We ran r²SCAN+U on trigonal NaCo2F6 (P312) and found that its total magnetic moment per atom is 0.11 μB per atom. We ran r²SCAN on Ti4NbMoAl2 (Amm2) and found that its enthalpy of formation is -0.32 eV/atom. We ran r²SCAN on the (100) surface plane of cubic Nb6BiSb (F4132) and found that its surface energy γ is 2.01 J/m². We ran r²SCAN+rVV10 on monoclinic Sr2Mg3HgBi4 (C2/m) and found that its incompressibility is 38 GPa. We ran r²SCAN on AgAlTi2O6 (R-3) and found that its total magnetic moment per atom is 0.00 μB per atom. We ran PBEsol+DMFT at 600 K with U = 5.2 eV and a fixed double counting on orthorhombic V2Pd3 (Immm) (u: 5.2, double counting: fixed, bands: pbesol, kelvin: 600) and found that its share of the density of states projected onto magnetic ions at the poorer gap edge in dynamical mean-field theory (0 if there is no gap or a wide band sets it) is 0.00 %. When Ge2WO7 (C2) is calculated with r²SCAN+rVV10, the volume is 13.0 Å^3/atom. When trigonal Ti2Mn2FeSb (P-3m1) is calculated with r²SCAN, the total magnetic moment per atom is 0.91 μB per atom. We ran r²SCAN on the (10-11) surface plane of hexagonal YAlB4 (P6/mmm) and found that its workfunction is 3.42 eV. We ran r²SCAN on monoclinic Bi2Mn4O9 (C2/c) and found that its total magnetic moment per atom is 0.53 μB per atom. When monoclinic aluminum orthoborate (AlBO3) (C2/c) is calculated with the RPA on formation and cohesion (on r²SCAN's orbitals), the RPA formation energy is -2.99 eV/atom and the RPA cohesive energy is 6.22 eV/atom. When tetragonal MnCoAl2 (P4/mmm) is calculated with r²SCAN, the volume is 12.4 Å^3/atom. We ran r²SCAN+rVV10 on triclinic Na2RhSiSe5 (P-1) (no spin) and found that its enthalpy of formation is -0.65 eV/atom. When the (001) surface plane of monoclinic KBC2O6 (C2) is calculated with r²SCAN, the ionisation energy is 4.92 eV. We ran r²SCAN+rVV10 on triclinic LiTl2CuSiTe4 (P1) and found that its crystallographic density D_x is 6.71 g cm⁻³, its energy relative to competing phases is 24 meV/atom and its E_coh per atom is 3.16 eV/atom. We ran r²SCAN on tetragonal Sc3MgSi (I4/mmm) (remark: the magnetic order is undecided) and found that its largest atom-resolved magnetic moment is 0.17 μB, its magnetic polarization J is 0.09 T and its magnitude of the spin polarization at the Fermi level is 15 %. We ran r²SCAN on the (103) surface plane of tetragonal Zr2O2Te (I4/mmm) and found that its surface energy γ is 1.04 J/m². We ran r²SCAN+rVV10 on the (103) surface plane of tetragonal BeCdSn2As4 (I-42m) and found that its surface energy γ is 0.90 J/m². When InAsSe3 (R-3m) is calculated with r²SCAN+rVV10, the crystallographic density D_x is 5.84 g cm⁻³, the energy relative to competing phases is 37 meV/atom, the E_coh per atom is 3.13 eV/atom and the Fermi-level density of states is 0.06 per eV per atom. When the (110) surface plane of orthorhombic Sr3Ca5Mn8O24 (Pmc21) is calculated with r²SCAN, the surface energy γ is 1.39 J/m². When L12 scandium trialuminide is calculated with GGA-PBEsol, the enthalpy of formation is -0.47 eV/atom. Experiment gives it a formation enthalpy of -174 kJ/mol, or -0.451 eV/atom (L12 ordered cubic, 300 K). We ran r²SCAN on MgC2 (P42/mnm) and found that its total magnetic moment per atom is 0.00 μB per atom. When tetragonal MgMn2Te3 (I4/mmm) is calculated with r²SCAN+rVV10, the largest atom-resolved magnetic moment is 4.06 μB, the magnetic polarization J is 0.00 T and the energy of the lowest non-ferromagnetic order relative to the ferromagnetic state is -447 meV per magnetic atom. When trigonal CeSi2O6 (P-31m) is calculated with r²SCAN, the shear modulus of elasticity is 91 GPa and the modulus of elasticity is 239 GPa. When triclinic CoPd2ZrO6 (P1) is calculated with r²SCAN+U, the theoretical E_g is 0.00 eV. When cubic TiV3N4 (Pm-3m) is calculated with r²SCAN, the enthalpy of formation is -1.43 eV/atom. We ran r²SCAN+rVV10 on trigonal V2MnBiPo2 (P-3m1) and found that its crystallographic density D_x is 8.76 g cm⁻³, its energy relative to competing phases is 65 meV/atom, its E_coh per atom is 3.62 eV/atom and its Fermi-level density of states is 0.24 per eV per atom. When monoclinic Be2B2O5 (P21) is calculated with HSE, the theoretical E_g is 10.00 eV. When MnFe5B3 (Cmcm) is calculated with r²SCAN, the total magnetic moment per atom is 1.60 μB per atom. When orthorhombic FeTeSe (Pmn21) is calculated with r²SCAN, the crystallographic density D_x is 6.51 g cm⁻³, the energy relative to competing phases is 114 meV/atom, the E_coh per atom is 3.32 eV/atom and the Fermi-level density of states is 0.31 per eV per atom. We ran r²SCAN on Al2Ge (I4/mmm) and found that its volume is 16.8 Å^3/atom. When hexagonal CaSn2 (P63/mmc) is calculated with r²SCAN+rVV10, the total magnetic moment per atom is 0.00 μB per atom.